Calculated properties

Crystal & Symmetry & Functional & Volume [Å³ per atom] & experimental value \\
\hline
tetragonal PdO & P42/mmc & PBEsol & 12.3 & volume 12.23 Å³/atom (diffraction) \\
LaPdGa$_3$ & No. 119 & PET-OMat-S (machine-learned potential) & 20.1 & - \\
YOI & No. 129 & SevenNet-l3i5+D3(BJ) (machine-learned potential) & 23.4 & - \\
Al$_7$BN$_8$ & No. 156 & MACE-MPA-0 (machine-learned potential) & 10.0 & - \\
Bi$_2$S$_2$Se & No. 10 & PBE+D3(BJ) & 26.3 & - \\
In$_3$Al$_2$BN$_6$ & No. 157 & PBE & 12.3 & - \\
InAl4Sb5 & R3m & PBE & 31.4 & - \\
MgZn$_4$O$_5$ & No. 82 & PBEsol & 11.8 & - \\